formula; symmetry; case; method; remark; result; experiment
ZnSnO2; P21/m; -; rev-vdW-DF2; -; directionally averaged hole effective mass (harmonic mean) 1.386 m_e; -
Ti; Im-3m; -; PBE; -; cell volume per atom 17.2 Å^3/atom; volume = 17.68 Å³/atom (298 K, diffraction)
HfSnS4; Cmmm; -; PBE; -; E_f -0.83 eV/atom; -
germanium dioxide; Cc; (001) plane strained biaxially by +1.5%, remaining dimensions unchanged; HSE06@PBE; -; calculated band gap E_g 5.11 eV; unstrained GeO2 (rutile, P42/mnm): optical gap = 5.35 eV (direct-allowed transition)
Y2ScGaN4; R-3m; -; r²SCAN; -; "c13 92.86 GPa; c33 376.5 GPa; c44 87.34 GPa"; -
ScN; P63mc; on the lattice of InN; HSE06; -; calculated band gap E_g 4.00 eV; unstrained ScN (Fm-3m): band gap = 0.9 eV
B2SbP; P-4m2; -; r²SCAN; -; calculated band gap E_g 0.70 eV; -
TiNiTl; P-62m; -; r²SCAN; -; total magnetic moment per atom 0.25 μB per atom; -
YBa2NbO6; P4/mmm; -; MACE-MPA-0 (machine-learned potential); -; E_f -3.08 eV/atom; -
ZrMo3Fe3Ge6; Cmm2; -; rSCAN; "not the ground state; doubtful: it includes the strain energy of another functional's geometry"; E_f -0.19 eV/atom; -
PbMgSSe; R3m; -; PBEsol; -; directionally averaged hole effective mass (harmonic mean) 0.283 m_e; -
CdI2-type hafnium disulfide; -; -1% uniaxial strain parallel to [11-20]; LDA; -; calculated direct band gap 1.513 eV; -